Simulation summary

Q: What does PBE give for Li2CuN (P3m1) (+3% uniaxial strain along [11-20])?
A: The V/N is 12 Å³/atom.

Q: What does PET-MAD-S 1.6 (machine-learned potential) give for WMo2 (P-3m1) (-1% biaxial strain in the (0001) plane)?
A: The V/N is 16 Å³/atom.

Task: estimate the rev-vdW-DF2 result for NiHg4 (Im-3m) (at 6 GPa).
Answer: V/N 21 Å³/atom

Q: What does PET-OMat-S (machine-learned potential) give for Ni4Al3In (Im-3m)?
A: The V/N is 13 Å³/atom.

Task: estimate the PBEsol result for MgCu2SiTe4 (I-4).
Answer: V/N 27 Å³/atom

Q: What does PBE give for Na2O (Pn-3m)?
A: The V/N is 22 Å³/atom.
In the lab, Na2O (Fm-3m) shows a volume of 14.25 Å³/atom (diffraction).

Task: estimate the PBEsol result for ordered Ga0.5Al0.5As (Cm) (remark: doubtful: it relaxed to a cell whose proportions differ from the given one's by over 8%).
Answer: V/N 23 Å³/atom

Task: estimate the PBEsol result for MnP (Pnma).
Answer: V/N 11 Å³/atom
In experiments on it, the volume is 12.34 Å³/atom (diffraction).

Task: estimate the PBEsol+D3 result for Zn2In2O5 (P63/mmc) (+3% biaxial strain in the (0001) plane).
Answer: V/N 13 Å³/atom

Task: estimate the PBE+U result for Li2Mn2Si2O7 (Ama2).
Answer: V/N 11 Å³/atom

Task: estimate the PET-OMat-S (machine-learned potential) result for MgAl3B8 (C2/m).
Answer: V/N 9 Å³/atom

Task: estimate the r2SCAN result for ordered Sc0.5Al0.5N (Cm).
Answer: V/N 12 Å³/atom